DFT results

| crystal | symmetry | functional | result | measured |
|---|---|---|---|---|
| CuSi2P3 | Cc | hybrid DFT (HSE06) | computed smallest valence-to-conduction band separation at the same k-point 0.98 eV; mass per unit volume 3.28 g/cm3; signed distance to the hull of all other phases (positive above) -81 meV per atom | - |
| iron antimonate (FeSbO4) | Cmmm | r2SCAN+U | volume per atom 11.1 Å³/atom | - |
| CrMnP2 | Pmc21 | DFT (r2SCAN) | net spin moment 0.00 Bohr magnetons per atom | - |
| Sr2La2MgTi3O12(001) surface | P1 | DFT (r2SCAN) | surface energy γ 1.29 J m⁻² | - |
| Sr2InTaO6 | I4/m | hybrid DFT (HSE06) | computed smallest valence-to-conduction band separation at the same k-point 5.92 eV; computed SOC-corrected band gap 5.90 eV | Sr2InTaO6 (P21/c): band gap = 3.84 eV (powder, diffuse reflectance) |
| Ta2BC | Cmcm | DFT (r2SCAN) | mass per unit volume 14.09 g/cm3; signed distance to the hull of all other phases (positive above) 45 meV per atom; electronic density of states at the Fermi level N(EF) 0.32 per eV per atom | - |
| AcMg | Pm-3m | DFT (r2SCAN) | formation energy per atom -0.10 eV/atom | - |
| TiNbB(150) surface | Cmcm | DFT (r2SCAN) | work function 4.54 eV | - |